- SrPdNiGa5 [Imm2, orthorhombic], shear strain of +6.75% between the [100] and [001] directions: DFT-PBEsol mean nearest-neighbour (NN) spacing 2.487 Å, minimum first-shell coordination distance d_min of Ni 2.270 Å, maximum first-shell bond length around nickel 2.565 Å
- KHCl2 [I4/mcm, tetragonal]: mBJ calculated Eg^dir 7.994 eV
- Rb3CrO8 [I-42m, tetragonal]: DFT-PBEsol density 3.866 g cm⁻³, mean nearest-neighbour (NN) spacing 1.813 Å, unit-cell edge length a 6.945 Å, c-axis lattice parameter 7.771 Å, d_avg (Rb site to first-shell neighbours) 3.005 Å [observed: a = 6.982 Å (powder X-ray diffraction)]
- Ba2TlPCl2 [P-6m2, hexagonal]: MACE-MPA-0 (machine-learned potential) cell volume per atom 36.1 Å^3/atom
- C6HBr2N3O6 [C2, monoclinic]: PET-MAD-S 1.6+D3(BJ) (machine-learned potential) cell volume per atom 14.0 Å^3/atom [observed: volume = 14.61 Å³/atom (296 K, diffraction)]
- ordered SnSe0.75Te0.25 [Cmmm, orthorhombic], biaxial ε∥ = -2.4%, (010) plane: DFT-PBEsol E(ε) − E(0) 16.42 meV per atom, average in-plane stress (tensile positive) -4.231 GPa
- NbRu2 [P6_3/mmc, hexagonal]: DFT-PBEsol ΔEf -0.08 eV/atom
- Rh4Co5 [I4/mmm]: DFT-PBEsol net spin moment 1.01 μ_B/atom
- PbZn7O8 [P3m1], +1.5% biaxial strain in the (0001) plane: DFT-HSE06 calculated Eg^dir 3.257 eV
- GaAl5SbAs5 [Pmm2], +1.5% shear strain between [100] and [010]: r²SCAN+rVV10 (remark: doubtful) electron band mass 0.30 m₀
- C6Cl2N4S2 [P21/c]: rVV10 (remark: doubtful) hole effective mass (harmonic mean over directions) 4.039 m₀
- Ta2Ag2C [R-3m, rhombohedral]: DFT (LDA) (remark: doubtful: it includes the strain energy of another functional's geometry) ΔEf -0.18 eV/atom
- Pb4SSe2Te [P4mm, tetragonal]: DFT-PBEsol (remark: doubtful: the gap is so narrow that the bands may be inverted) electron band mass 0.22 m₀
- C10H10F6ClN2P [C2/m, monoclinic]: r²SCAN+rVV10 (remark: doubtful) hole effective mass (harmonic mean over directions) 6.081 m₀
- Hg5ZnS2Te4 [P3m1, trigonal], under uniaxial strain of +2% in the [1-100] direction, other dimensions fixed: SOGGA E(ε) − E(0) 2.442 meV per atom, axial stress under uniaxial loading (tensile positive) 1.368 GPa
- Fe3Ni2 [I4/mmm, tetragonal]: DFT-PBEsol net spin moment 1.71 μ_B/atom [observed: Fe0.6Ni0.4 (alloy, Fm-3m): saturation moment per atom = 1.8 μB (experimental value quoted from Swartzendruber et al.)]
- Ti2Ta2Nb2C3 [C2/m, monoclinic], biaxial ε∥ = -0.75%, (001) plane: DFT-r2SCAN cell volume per atom 13.6 Å^3/atom
- Ta7Co6 [R-3m, rhombohedral], biaxial ε∥ = -1%, (0001) plane: DFT-r2SCAN cell volume per atom 13.9 Å^3/atom
- Ta3CrW2C3 [P3m1, trigonal]: DFT-PBEsol (remark: without LO-TO splitting) highest phonon wavenumber at q = 0 (without LO–TO splitting) 696 1/cm
- C14H12F12I2N2 [P-1, triclinic], P = 6 GPa: r²SCAN+D3(BJ) unit-cell edge length a 4.671 Å, b-axis lattice constant 8.850 Å, c-axis lattice parameter 10.03 Å, density 2.950 g cm⁻³, mean nearest-neighbour (NN) spacing 1.253 Å, minimum first-shell coordination distance d_min of I 2.148 Å [observed: C14H12F12I2N2 (P-1): a = 5.241, b = 9.739, c = 10.387 Å (single crystal, 90 K, single-crystal XRD, on the paper's own axes)]
- AuBi [P4/mmm]: DFT-PBEsol cell volume per atom 23.0 Å^3/atom
- Pb2Hg2ZnSe5 [I-4m2, tetragonal]: DFT-r2SCAN calculated Eg^dir 0.870 eV
- SnSi8C [R3m], -0.8% uniaxial strain along [11-20]: PET-OMat-S (machine-learned potential) cell volume per atom 19.5 Å^3/atom
- C11b Cr2Al: PBEsol+DMFT highest long-lived on-site d-electron moment in the paramagnetic (PM) phase 0.261 μB, maximum short-time (τ = 0) d-shell moment 1.951 μB, quasiparticle mass renormalization 1.334